DFT results

| formula | space group | case | functional | remark | result | expt. |
|---|---|---|---|---|---|---|
| trigonal ZrSiC2 | P3m1, No. 156 | - | PET-OMAD-S (machine-learned potential) | - | Hill-averaged shear modulus GH 53.39 GPa; Young's modulus (Voigt–Reuss–Hill average) 143.9 GPa; elastic tensor component C11 270.0 GPa; elastic tensor component C12 84.34 GPa; elastic tensor component C13 118.1 GPa; elastic tensor component C33 235.1 GPa | - |
| trigonal Y2O2Se | P-3m1, No. 164 | uniaxial strain ε = -1% along [11-20] | PBEsol | without LO-TO splitting | highest optical phonon frequency at Γ 455 cm-1 | - |
| palmierite-type Sr3V2O8 | - | biaxially strained by -1.5% in the (10-10) plane | optB88-vdW | - | theoretical lowest direct bandgap 3.872 eV | unstrained Sr3V2O8 (R-3m): band gap = 3.45 eV (powder, 295 K, UV-visible diffuse reflectance) |
| orthorhombic ZrGeO4 | Cmmm, No. 65 | - | MACE-MPA-0 (machine-learned potential) | without LO-TO splitting | highest optical phonon frequency at Γ 742 cm-1 | ZrGeO4 (I41/a): highest zone-centre phonon = 802 cm⁻¹ (powder, Raman spectroscopy) |
| tetragonal ordered Mg0.25Cd0.5Zn0.25Te | P-42m, No. 111 | - | PET-OMAD-S (machine-learned potential) | - | E_f -0.5 eV per atom | - |
| tetragonal MgZrZn | P4/nmm, No. 129 | +3.6% (001) biaxial strain, out-of-plane dimension fixed | HSE12s | - | lowest ω_opt(Γ) (< 0 if imaginary) 80.44 cm-1 | - |
| monoclinic Sr6S5Se | C2/m, No. 12 | - | MACE-MPA-0 (machine-learned potential) | without LO-TO splitting | highest optical phonon frequency at Γ 220 cm-1 | - |
| rhombohedral MoSTe | R3m, No. 160 | biaxially strained by +2% in the (0001) plane | PET-OMAD-S+D3(BJ) (machine-learned potential) | - | cell volume per atom 20 Å³/atom | - |
| tetragonal RuPt2RhAl2 | P-4m2, No. 115 | - | PET-MAD-S 1.6 (machine-learned potential) | without LO-TO splitting | highest optical phonon frequency at Γ 377 cm-1 | - |
| KAgO2 | C2/m | - | PBEsol | without LO-TO splitting | highest optical phonon frequency at Γ 581 cm-1 | - |
| tetragonal Ca2MnO2Cl2 | I4/mmm, No. 139 | - | rVV10 | - | E_f -2.4 eV per atom | - |
| MoRu | P4/nmm | - | PET-OMAD-S (machine-learned potential) | - | cell volume per atom 15 Å³/atom | - |
| cubic SnTaF6 | Fm-3m, No. 225 | - | mBEEF | - | near-Fermi-level density of states (DOS, window half-width ≈ 0.2 eV) 1.601 states/eV per atom | - |
| Cd3As2O8 | P-1 | - | HSEsol | - | theoretical electronic band gap 3.4 eV | - |
| tetragonal TiTaCu | P4/nmm, No. 129 | at the lattice parameters of TiWCu | PBEsol | - | resistivity ρ at 300 K 20 μΩ·cm | - |
| orthorhombic LiCa2Mg3Au6 | Cmmm, No. 65 | - | HSE03 | doubtful: the cell and its end members may not have kept one structure | enthalpy of mixing ΔH_mix from the P4/mmm end members CaMgAu2 and LiMgAu2 19.16 meV atom⁻¹ | - |
| rhombohedral Pb3SnTe4 | R-3m, No. 166 | - | r²SCAN | doubtful | CBM effective mass 0.15 m_e | - |
| monoclinic YInGe2O7 | C2, No. 5 | biaxially strained by -2% in the (001) plane | PBEsol | without LO-TO splitting | highest optical phonon frequency at Γ 904 cm-1 | - |
| rock-salt TaC | - | - | RPA@r2SCAN | - | E_f -0.7 eV per atom | formation enthalpy = -34.2 kcal/mol (NaCl type, 298 K) |
| monoclinic ordered Sc0.25Al0.75N | Pm, No. 6 | - | r²SCAN | - | one-third of the trace of the high-frequency dielectric tensor 4.825; static refractive index n(0) averaged over directions 2.197 | - |
| Ta2Co3Ni | R-3m | - | SevenNet-l3i5 (machine-learned potential) | - | E_f -0.3 eV per atom | - |
| NaCaCdBi | F-43m | - | HSE06 | - | cell volume per atom 29 Å³/atom | - |
| orthorhombic TiIn | Pmma, No. 51 | - | PBEsol | doubtful: the average over energy may be far from the value at the Fermi level itself, and can even change the other way | near-Fermi-level density of states (DOS, window half-width ≈ 0.2 eV) 1.084 states/eV per atom | - |
| orthorhombic SnHg2Cd2S5 | Imm2, No. 44 | - | PBEsol | - | lowest ω_opt(Γ) (< 0 if imaginary) -38.58 cm-1 | - |
| orthorhombic LaRh2Pt3 | Cmmm, No. 65 | - | HSE06 | - | E_f -0.7 eV per atom | - |
| rock-salt NaBr | - | - | LDA | - | CBM effective mass 0.29 m_e | - |
| AlNiF6 | R-3 | - | HSE06 | - | theoretical electronic band gap 3.4 eV | - |
| monoclinic Pb4AtI7 | Cm, No. 8 | - | r2SCAN+rVV10 | - | CBM effective mass 0.33 m_e | - |
| tetragonal AuInI4 | I-4, No. 82 | - | PBEsol | - | cell volume per atom 39 Å³/atom | - |
| rhombohedral Th3N4 | R-3m, No. 166 | - | r²SCAN | - | cell volume per atom 17 Å³/atom | volume = 16.96 Å³/atom (diffraction) |
| orthorhombic ordered BaSe0.25Te0.75 | Pmmm, No. 47 | P = 1.5 GPa | HISS+SOC | - | theoretical electronic band gap 2.2 eV | - |
| tetragonal CuAgZnTiS4 | I-4, No. 82 | - | PBEsol | - | theoretical electronic band gap 0.6 eV | - |